DFT results

Formula	Symmetry	Case	Method	Remark	Result	experiment
Ge3Sn3N8	P-6	-	GGA-PBEsol	doubtful	hole mass (harmonic mean over directions) 1.819 m_e	-
Li2TaSbO6	R3, No. 146	Mo on the Ta site (Mo_Ta), 1 in 4	r²SCAN	-	net spin moment of the cell 0.998 μB; largest spin moment on one atom 0.796 μB	-
half-Heusler LuPtBi	-	neutral Bi antisite on the Pt site (Bi_Pt), 24-atom cell, from the pure elements	PET-MAD-S 1.6 (machine-learned potential)	-	formation energy 4.97 eV	-
lautite (CuAsS)	Pnma, No. 62	neutral Cu interstitial (Cu_i), 24-atom cell, from the pure elements	PET-MAD-S 1.6 (machine-learned potential)	-	formation energy 1.42 eV	-
ordered GeS0.75Se1.25	C2, No. 5	(1 0 0) surface plane, 15.3 Å film	LDA	doubtful: it includes the strain energy of another functional's geometry	surface energy 0.38 J/m2	-
Ge3N4	I-43d, No. 220	S on the N site (S_N), 1 in 16	GGA-PBEsol	-	calculated widest gap near the Fermi level 1.114 eV; calculated gap between filled and empty levels 0.000 eV	-
BN	F-43m	Zn replacing B, 1 in 27	GGA-PBE	doubtful: the moment doesn't fit the electron count, so bands are partly filled on this k-mesh	net spin moment of the cell 0.778 μB; largest spin moment on one atom 0.108 μB	-
ordered AlAs0.8Sb0.2	R3m, No. 160	(11-20) surface plane, 8.2 Å film	r²SCAN	-	ionization energy 5.41 eV	-
SrPd2Ge2	Fmmm, No. 69	-	vdW-DF-cx	-	calculated band gap 0.00 eV	SrPd2Ge2 (I4/mmm): band gap 0 eV (a metal, no gap)
ordered Cd0.8Hg0.2S	R3m, No. 160	(11-20) surface plane, 8.3 Å film	PBEsol+D3(BJ)	-	ionization energy 5.79 eV	-
ordered GaP0.25Sb0.75	Amm2, No. 38	-	MACE-MPA-0 (machine-learned potential)	-	volume 27.5 Å³/atom	-
BaSrScTaO6	F-43m, No. 216	-	LDA	-	shear modulus (Hill average) 112.2 GPa; Young's modulus (Hill average) 278.5 GPa; highest zone-centre vibration of the computed cell 866.3 cm⁻¹; Poisson's ratio (Hill average) 0.241; longitudinal speed of sound in a polycrystal 6.884 km/s; transverse speed of sound in a polycrystal 4.022 km/s	-